First-principles data

Calculations on wurtzite BP with PBEsol yield a shear modulus (VRH average) of 163.7 GPa, a Young's modulus E in the Hill approximation of 371.7 GPa, a second-order elastic constant C11 of 412.7 GPa, a second-order elastic constant C12 of 63.41 GPa and a second-order elastic constant C13 of 28.17 GPa. In experiments on BP (F-43m), the shear modulus is 157 GPa (polycrystal, derived from nanoindentation modulus and X-ray bulk modulus) and the Young's modulus is 362 GPa (polycrystal, nanoindentation).
With PBEsol, we obtain for Y3Sc2InN6 (yttrium scandium indium nitride) (space group Cm, monoclinic) (-2.25% biaxial strain in the (010) plane) an average electron effective mass of 0.34 m_0.
Calculations on TaTiSi (space group F-43m) with MS2 yield a net magnetic moment μ of 0.85 μB per atom.
Calculations on CdSi4 (cadmium silicide) (space group Fmmm, orthorhombic) with PET-MAD-S 1.6 (machine-learned potential) yield a shear modulus (VRH average) of 19.46 GPa, a Young's modulus E in the Hill approximation of 53.82 GPa, a frequency of the highest optical mode at Γ in the computed cell of 464.4 1/cm, a Poisson's ratio (Hill) of 0.383, a longitudinal sound velocity v_l (polycrystalline) of 5.083 km s⁻¹ and an isotropic aggregate V_S of 2.216 km s⁻¹.